First-principles data

At the r2SCAN level, TaNi3 (Pmmn) shows a lattice constant a of 4.211 Å, a lattice constant b of 5.063 Å, a lattice constant c of 4.509 Å, a density of 12.33 g/cm³, a mean distance to the nearest neighbour of 2.505 Å and a shortest distance from Ni to its first shell of neighbours of 2.494 Å. Experiment gives it a = 4.24, b = 5.1, c = 4.52 Å (diffraction, on the paper's own axes).
According to MACE-MPA-0 (machine-learned potential), monoclinic barium bismuth oxide (C2/m) has an energy of formation of -1.98 eV per atom.
According to PBEsol+SOC, NaScSSe (R3m) has a hole mass (harmonic mean over directions) of 0.407 m_e.
According to PET-OMat-S (machine-learned potential), Mo3Pd5 (Pmm2) has a bulk modulus of 186 GPa.